First-principles data

Within HSE06+D3, C6H6S6 in P21/c (at p = 1.5 GPa) is found to have a lattice parameter a of 7.890 Å, a cell parameter along the b axis of 5.936 Å, a c lattice constant of 9.893 Å, a volumetric mass density of 1.982 g/cm³, a mean NN distance of 1.309 Å and a shortest center-to-vertex distance in the C coordination polyhedron of 1.083 Å. When C6H6S6 (P21/c) is measured, a = 8.111, b = 6.146, c = 10.242 Å (293 K, X-ray diffraction, on the paper's own axes).

RbKSnCl6 in I-4 was studied in DFT-r2SCAN, where its calculated smallest valence-to-conduction band gap at the same k-point equals 3.146 eV.

Within DFT-r2SCAN, hexagonal Pu2O3 (uniaxial [11-20] strain of +3.6%) is found to have a largest local spin magnetic moment μ_spin of 4.335 μ_B, an energy relative to the unstrained structure of 7.522 meV per atom and a σ_uniaxial (tensile > 0) of 4.642 GPa. In experiments on unstrained Pu2O3 (P-3m1), the ordered moment is 0.6 μB (powder, for Pu, neutron diffraction below the Neel temperature of 19 K).

Y4BSeS2 in Imma (Imma order with 62% unlike pairs) was studied in DFT-PBEsol, where its polycrystalline longitudinal elastic wave velocity vl equals 5.929 km/s, its polycrystalline shear wave velocity equals 3.476 km/s and its θD^el equals 418.8 K.